Measurements on HfO2 (Fm-3m) at ambient pressure find a volume of 11.15 Å³/atom (diffraction). According to rSCAN, fluorite hafnium oxide (at 4 GPa) has a volume per atom of 10.4 Å³/atom.